Simulation summary

Crystal; Symmetry; Method; Remark; Computed energy band gap [eV]; experimental value
NdYbSe₃; Cmcm; HSE06 hybrid DFT; 4f levels left out; 1.06; -
VFe4Ir; C2/m; HSE06 hybrid DFT; -; 0.00; -
half-doped LSMO (SrLaMn₂O₆); Imm2; HSE06 hybrid DFT; -; 0.00; -
antiperovskite Li3OBr; Pm-3m; HSE06 hybrid DFT; -; 5.88; -
CaSn₂S₃; I4/mmm; HSE06 hybrid DFT; -; 0.54; -
alpha-bismuth niobate; -; GW (G0W0 from r²SCAN); -; 4.51; optical gap = 3.08 eV (at an unstated temperature, by diffuse reflectance, on a polycrystal)
C₂₀H₁₃ClO₃; P-1; HSE06 hybrid DFT; -; 4.03; -
manganese disulfide (MnS₂); R-3m; HSE06 hybrid DFT; -; 0.74; MnS2 (Pa-3): band gap = 2.0 eV (approximate value quoted from Zhou et al.)
NaCaRhCl6; P-31c; r²SCAN+rVV10; -; 2.15; -
C₂₀H₁₀F₁₀; P-1; HSE06 hybrid DFT; -; 2.37; -
SrLaON; P4/mmm; r2SCAN meta-GGA; -; 0.57; -
MnIO₂; R-3m; HSE06 hybrid DFT; -; 0.00; -
C₄H₁₆B₅NO₁₁; P1; HSE06 hybrid DFT; -; 7.26; -
MgPd₅Ga; P4/mmm; r2SCAN meta-GGA; -; 0.00; -
KCuP₃O₉; P1; HSE06 hybrid DFT; -; 4.31; -
uranium nitride chloride (UNCl); C2/m; HSE06 hybrid DFT; -; 1.29; -
CrNb₃(PO₄)₆; R3; HSE06 hybrid DFT; -; 3.95; -
RbPbPmCl₆; P-31c; HSE06 hybrid DFT; 4f levels left out; 5.66; -
MnCr₂GeS₆; R3; HSE06 hybrid DFT; -; 1.28; -
CaLa₂Mg₂; Cmcm; r2SCAN meta-GGA; -; 0.00; -
La3YSe6; R-3; HSE06 hybrid DFT; -; 3.20; -
C₁₃H₁₂ClCuN₉S; Cmc2₁; HSE06 hybrid DFT; -; 3.09; -
C₆N₄S₂Cl₂; P2₁/c; r²SCAN+rVV10; -; 1.14; -
TlMgVO₄; F-43m; HSE06 hybrid DFT; -; 5.02; -